tantalum pentoxide (space group Pbam)
functional: DFT-LDA
computed energy band gap: 2.93 eV
lab value: Ta2O5 (phase not stated): band gap = 4.0 eV (approximate)

AsCrNi (space group P-62m)
functional: r²SCAN
largest single-site spin moment (m_max): 3.177 μ_B
lab value: ordered moment = 1.25 μB (powder, for Cr, neutron diffraction)

ordered Hg0.25Zn0.75S0.5Se0.5 (space group P3m1)
functional: HSE
computed direct gap E_g,dir: 1.843 eV

delta-TaN (space group Fm-3m)
functional: r²SCAN
volume: 10.7 Å³/atom
lab value: TaN (P6/mmm): volume = 11.31 Å³/atom (diffraction)

γ-gallium selenide, +1.6% biaxial strain in the (0001) plane, other dimensions held
functional: HSE06@PBE
remark: doubtful: the step to a band edge, which was taken from another method's bands, may not hold here
computed energy band gap: 0.97 eV
lab value: unstrained GaSe (R3m): band gap = 2.0 eV

ordered Sn0.5Si0.5C (space group P3m1)
functional: PET-MAD-S 1.6+D3(BJ) (machine-learned potential)
K_0: 176 GPa

Ba2O6SnTi (space group Amm2), +1% uniaxial strain along [001]
functional: GGA-PBEsol
CBM effective mass: 0.44 mₑ

FeNiGe2 (space group Pmc21), -0.75% biaxial strain in the (001) plane
functional: GGA-PBE
volume: 13.5 Å³/atom

CoCuTe4 (space group P21/c), +1.5% biaxial strain in the (001) plane
functional: GGA-PBEsol
volume: 21.8 Å³/atom

HfO6Sc2Sr (space group Imm2), -1.5% biaxial strain in the (001) plane
functional: MACE-MPA-0+D3(BJ) (machine-learned potential)
volume: 12.5 Å³/atom

Co3Ni2Si10 (space group Immm), -3% biaxial strain in the (100) plane
functional: GGA-PBE
d_max from Si to its first coordination shell: 2.686 angstrom
(100) out-of-plane strain: 2.321 %

sodium oxide (space group Fm-3m)
functional: GW (G0W0@LDA)
computed energy band gap: 4.07 eV

AsGa2SbSe3Te3, two-dimensional (2D) nanosheet
functional: HSE06@PBE
remark: doubtful
E_vac − E_VBM: 5.57 eV

ordered Al1.5Ga1.5N2Sb (space group P3m1)
functional: rVV10
D(E) averaged from about 0.4 eV below to about 0.4 eV above E_F: 0.187 states/eV per atom

hcp Ru (space group P63/mmc), -3.6% biaxial strain in the (11-20) plane
functional: r²SCAN
D(E) averaged from about 0.2 eV below to about 0.2 eV above E_F: 0.738 states/eV per atom
average band velocity magnitude at E_F: 6.953 10⁵ m/s
elastic strain energy: 85.24 meV atom⁻¹
mean biaxial stress (tension positive): -28.36 GPa

cristobalite-type boron arsenate, +1.5% biaxial strain in the (110) plane
functional: GGA-PBEsol
(110) out-of-plane strain: -1.008 %

fcc titanium
functional: GGA-PBE
D(E) averaged from about 0.2 eV below to about 0.2 eV above E_F: 1.734 states/eV per atom
average band velocity magnitude at E_F: 3.354 10⁵ m/s
E − E_hcp: 57.91 meV atom⁻¹

anatase-type zirconia
functional: GGA-PBEsol
energy per atom referenced to the Pca21 structure: 34.80 meV atom⁻¹

β-copper(I) selenide
functional: GGA-PBEsol
volume: 15.5 Å³/atom
lab value: Cu2Se (F-43m): volume = 16.60 Å³/atom (diffraction)

B2CTe (space group P3m1)
functional: LAK
D(E) averaged from about 0.2 eV below to about 0.2 eV above E_F: 0.203 states/eV per atom
average band velocity magnitude at E_F: 6.697 10⁵ m/s

PSTe2Y2 (space group P-3m1)
functional: r²SCAN
a: 3.949 angstrom
c-axis length: 10.97 angstrom
density: 5.559 g cm⁻³
nearest-neighbor distance averaged over all atoms: 2.816 angstrom
shortest P–neighbor distance in the first coordination shell: 2.908 angstrom
d_max from P to its first coordination shell: 2.908 angstrom

MgNiO2 (space group R-3m), -1.2% biaxial strain in the (0001) plane
functional: GGA-PBEsol
CBM effective mass: 1.81 mₑ

CoPdRu2Si8 (space group P2/m)
functional: PET-OMat-S (machine-learned potential)
G_H: 38.16 GPa
isotropic Young's modulus in the Voigt–Reuss–Hill (VRH) scheme: 105.7 GPa
Poisson's ratio ν_H in the Hill approximation: 0.385
polycrystalline longitudinal sound velocity: 6.088 km s⁻¹
transverse sound velocity v_t of the polycrystalline aggregate: 2.635 km s⁻¹
elastic Debye temperature θ_D: 360.1 K

Mg4SnGeSi2O12 (space group P1), +2% biaxial strain in the (100) plane
functional: rSCAN
computed energy band gap: 3.38 eV

VCoSi (space group F-43m)
functional: MACE-MPA-0 (machine-learned potential)
K_0: 193 GPa

Tl2Te5 (space group I4/m)
functional: GGA-PBEsol
density: 7.429 g cm⁻³
nearest-neighbor distance averaged over all atoms: 2.925 angstrom
a: 7.950 angstrom
c-axis length: 7.404 angstrom
mean distance between the thallium site and the 4 closest atoms: 2.911 angstrom

Co2O4PbPt (space group P2/m)
functional: GGA-PBEsol
volume: 11.3 Å³/atom

Al4CuRh (space group P4/mmm)
functional: PET-OMAD-S (machine-learned potential)
K_0: 111 GPa

IrO8RuW2 (space group Cmm2)
functional: PW91
E_form: -1.66 eV atom⁻¹

AsClNNa (space group R3m)
functional: GGA-PBEsol
computed energy band gap: 1.14 eV

ordered Hg0.25Mg0.75S0.75Se0.25 (space group P3m1)
functional: PW91
computed direct gap E_g,dir: 0.839 eV

HfTiN2 (space group P4/mmm), +1.6% uniaxial strain along [110], other dimensions held
functional: GGA-PBE
D(E) averaged from about 0.2 eV below to about 0.2 eV above E_F: 0.418 states/eV per atom
average band velocity magnitude at E_F: 7.264 10⁵ m/s
elastic strain energy: 4.720 meV atom⁻¹
axial stress under uniaxial loading (tensile positive): 8.530 GPa